PET-OMAD-S (machine-learned potential) predicts that In2Ga2Al3Sb7 in I-4m2 has a Hill shear modulus of 24.44 GPa, an aggregate Young's modulus Y (VRH) of 62.33 GPa, a C11 of 85.33 GPa, a C12 of 18.63 GPa, a C13 of 35.52 GPa and a C33 of 66.51 GPa.
DFT (LDA) predicts that HfTiGeSi3 in C2 (+1.5% shear strain between [001] and [010]) has a mean nearest-neighbour (NN) spacing of 2.576 Å, a minimum first-shell distance around Si of 2.555 Å and a distance from silicon to the furthest atom in its first coordination sphere of 3.320 Å.
hybrid DFT (HSE06) predicts that a 2D sheet of BiSbI6 has a theoretical E_gap of 2.9 eV.
DFT-PBE gives Pb2AlVO6 in P4/mmm (pressurized to 4 GPa) a V/N of 11 Å³ per atom.
DFT-PBE predicts that MnFeAs in P-62m ((10-10)-plane biaxial strain: +1.5%, cell clamped out of plane) has a net magnetic moment μ of 1.5 μB/atom.
DFT (r2SCAN) gives lanthanum orthotantalate (LaTaO4) in Cmc2_1 (applied [100]–[010] shear of +4.5%) a strain energy of 5.000 meV/atom and a shearing stress (τ) of 2.607 GPa.
DFT-PBE gives tetragonal SrC2 in I4/mmm (-3% uniaxial strain along [110]) a lattice parameter a of 4.070 Å, a lattice parameter c of 6.822 Å, a density ρ of 3.283 g cm⁻³, a mean nearest-neighbour (NN) spacing of 1.768 Å, a minimum first-shell distance around C of 1.261 Å and a distance from carbon to the furthest atom in its first coordination sphere of 1.261 Å. When unstrained SrC2 (I4/mmm) is measured, a = 4.11 Å. When unstrained SrC2 (tetragonal, I4/mmm) is measured, the density is 3.2 g/cm³.
DFT (r2SCAN) gives TaWCr2P4 in Amm2 a heat of formation of -0.5 eV atom⁻¹.
DFT-PBE gives Ga4P3N in Cm ((010) in-plane biaxial strain of +1.2%) a lattice parameter a of 13.99 Å, a b-axis lattice constant of 3.708 Å, a lattice parameter c of 6.519 Å, a density ρ of 4.279 g cm⁻³, a mean nearest-neighbour (NN) spacing of 2.202 Å and a minimum first-shell distance around Ga of 2.060 Å.
DFT (LDA) predicts that W2Mo2STe7 in Pm (ε_[100] = -2%, uniaxial) (remark: doubtful) has a harmonic average of the effective mass of holes over crystal directions of 3.161 m_0.
DFT-PBE gives LaMnC2 in P4_1 a heat of formation of -0.2 eV atom⁻¹.
RPBE gives cadmium thiochromite thiospinel ((001) in-plane biaxial strain of +2.25%) a largest atomic spin magnetic moment of 2.783 Bohr magnetons. Experiment gives unstrained CdCr2S4 (normal cubic spinel, Fd-3m) an ordered moment of 3 μB (single crystal, for Cr, 2 K, SQUID magnetometry).